When Sc2SiGeTe6 (R3) is calculated with HSE06+D3(BJ), the volume per atom is 28.5 A^3/atom.

We ran OFR2 on L12 TiPd3 (Pm-3m) (+1.5% biaxial strain in the (111) plane) and found that its volume per atom is 14.8 A^3/atom. Experiment gives unstrained TiPd3 (Pm-3m) a volume of 13.94 Å³/atom (diffraction).

When orthorhombic Sr2Cu2Ga (Immm) is calculated with DFT (r2SCAN), the volume per atom is 24.2 A^3/atom.

We ran hybrid DFT (HSE06) on tetragonal Nb2PtPd (I4/mmm) and found that its volume per atom is 15.9 A^3/atom.